Calculated properties

SevenNet-l3i5+D3(BJ) (machine-learned potential) gives rhombohedral S (space group R-3) (at 2 GPa) (remark: doubtful: it relaxed to a cell whose proportions differ from the given one's by over 8%) a softest optical mode frequency at q = 0 (negative if unstable) of 71.74 cm-1.

r2SCAN predicts that PdSn2 (space group Fm-3m, cubic) has a mean atomic volume of 22.8 Å³/atom. In the lab, PdSn2 (I41/acd) shows a volume of 21.37 Å³/atom (diffraction).

HSE06 predicts that Ti3GaB (space group Cmcm, orthorhombic) has a ΔEf of -0.52 eV atom⁻¹.

r2SCAN gives KLiIn2Se4 (space group I-4, tetragonal) a mean atomic volume of 29.7 Å³/atom.